First-principles data

A (001) slab of scheelite hafnium germanate (film thickness 5.3 Å) was studied in GGA-PBEsol, where its electron affinity equals 4.17 eV.
Within GGA-PBEsol, a (001) slab of orthorhombic molybdenum iron boride (MoFe₂B₄) [Immm] (film thickness 12.5 Å) is found to have a surface energy of 2.74 J/m².
rhombohedral elemental bismuth was studied in WC (remark: doubtful), where its density of states within about 0.4 eV of the Fermi level equals 0.208 states/eV per atom.
Within r2SCAN+D3(BJ)-ATM, Bi substituting for S in NbMoSe2S2 [P-6m2] (12.5% Bi) is found to have a density of states within about 0.4 eV of the Fermi level of 0.489 states/eV per atom.
monoclinic Al₆As₃PSb₂ [C2] was studied in GGA-PBEsol (remark: doubtful), where its mean electronic relative permittivity equals 10.39 and its long-wavelength refractive index (mean over directions) equals 3.224.
Within GGA-PBEsol, P_C in AlCTi₂ MAX phase [P6₃/mmc] (1/8 substitution) is found to have a density of states within about 0.4 eV of the Fermi level of 0.429 states/eV per atom.
Within RPBE, the (11-20) surface of Zn5S3Se2 [R3m] (7.9 Å film) is found to have an electron affinity of 3.29 eV.
An ultrathin sheet of rhombohedral GaInSSe [R3m] (N = 2 layers) was studied in HSE03, where its computed band gap equals 1.86 eV.
Sb substituting for Si (site 1 of 2) in GeSi2N4 [Cc] (1 in 8) was studied in MACE-MPA-0+D3(BJ) (machine-learned potential), where its substitution energy equals 4.67 eV.
A (11-20) slab of rhombohedral Al₂PSb [R3m] (film thickness 4.1 Å) was studied in HSE06@PBE, where its ionization potential equals 5.92 eV.
Experiment gives Bi2Te3 (R-3m) an ionisation energy of 5.3 eV (photoemission threshold). An ultrathin sheet of rhombohedral dibismuth tritelluride [R-3m] (N = 2 layers) was studied in PBE+D3(BJ), where its ionization potential equals 4.95 eV.
In experiments on ZnS (F-43m), the volume is 20.51 Å³/atom (diffraction). zinc-blende ZnS [F-43m] was studied in BLYP, where its volume equals 21.6 Å³ per atom.
Within GGA-PBEsol, Fe_Co in rhombohedral perovskite lanthanum cobaltate (1/8 substitution) is found to have a substitution energy of -1.05 eV.
Within GGA-PBE, Pb_Zr in rhombohedral hafnium zirconium nitride (HfZrN₂) [R-3m] (1/7 substitution) is found to have a density of states within about 0.4 eV of the Fermi level of 0.276 states/eV per atom.
Within PET-OMat-S (machine-learned potential), tetragonal intermetallic Th₂Cu [I4/mcm] is found to have a formation energy of -0.08 eV per atom.
As measured, bulk HfS2 (P-3m1) has a band gap of 1.9 eV. Within rev-vdW-DF2, an ultrathin sheet of CdI2-type hafnium(IV) sulfide (N = 2 layers) is found to have a computed band gap of 1.19 eV.
Neutral Hᵢ in hexagonal intermetallic Mg₃ZnIn₂ [P-62m] (supercell of 36 atoms) was studied in r2SCAN+SOC, where its density of states within about 0.4 eV of the Fermi level equals 0.381 states/eV per atom.
Within GGA-PBEsol, a (110) slab of tetragonal lithium indate (film thickness 4.6 Å) is found to have a surface energy of 1.60 J/m².
Neutral Ge_Al in trigonal lanthanum aluminum germanide (LaAl₂Ge₂) [P-3m1] ((0001)-oriented, in-plane biaxial strain of -1.5%, supercell size 45 atoms) was studied in GGA-PBEsol, where its density of states within about 0.4 eV of the Fermi level equals 0.368 states/eV per atom.
Within HSE06@PBE, a (0001) slab of rhombohedral silver gold sulfide (Ag₃AuS₂) [R32] (film thickness 8.2 Å) is found to have a computed smallest direct gap of 1.992 eV.
Sn_Al (next to 1 As and 3 P) in rhombohedral Al₂AsP [R3m] (1/14 substitution) was studied in PBE+D3, where its substitution energy equals 1.98 eV.
Within GGA-PBEsol, the (11-20) surface of CuAl2SiN4 [P-6m2] (4.7 Å film) is found to have a density of states within about 0.2 eV of the Fermi level of 0.301 states/eV per atom.
Within DFT-LDA, a (100) slab of tetragonal intermetallic Ni₂MnGa [I4/mmm] (film thickness 5.6 Å) is found to have a density of states within about 0.2 eV of the Fermi level of 0.654 states/eV per atom, a spin polarisation near the Fermi level of -28.69 % and a largest spin moment on one atom of 4.188 μB.
Within GGA-PBE, cubic intermetallic Ir₃Pd [Pm-3m] is found to have a density of states within about 0.4 eV of the Fermi level of 1.488 states/eV per atom, a shear modulus (Hill average) of 140.5 GPa, a Young's modulus (Hill average) of 364.4 GPa, a highest zone-centre vibration of the computed cell of 204.8 cm⁻¹, an energy of mixing from Pd and Ir in the Fm-3m structure of 178.3 meV/atom and a Poisson's ratio (Hill average) of 0.297.
Within PET-OMAD-S (machine-learned potential), ScIn3AlGaN6 [Cm] is found to have a formation energy of -0.59 eV per atom.
W2Mo2S7Te [P3m1] was studied in DFT-LDA, where its computed gap between filled and empty levels equals 0.073 eV.
A (100) slab of monoclinic intermetallic NiPt [C2/m] (film thickness 17.4 Å) was studied in GGA-PBE, where its work function equals 5.39 eV.
A neutral Ga interstitial in GaAlN2 [P3m1] (32-atom cell, from the pure elements) was studied in DFT-LDA (remark: doubtful: it includes the strain energy of another functional's geometry), where its formation energy equals 8.98 eV.
monoclinic intermetallic Ir₃Al₄ [C2/m] was studied in MACE-MPA-0 (machine-learned potential), where its formation energy equals -0.49 eV per atom.
A (10-11) slab of rhombohedral carbon [R-3] (13.4 Å layer with hydrogen surface passivation) was studied in vdW-DF-cx, where its electron affinity equals 1.54 eV.
A sheet of TiSnSe4 [P2/m] (2 layers) was studied in PBE+D3(BJ), where its cleavage energy equals 0.43 J/m².
rhombohedral magnesium zinc selenide (MgZnSe₂) [R3m] was studied in GGA-PBE, where its bulk modulus equals 50 GPa.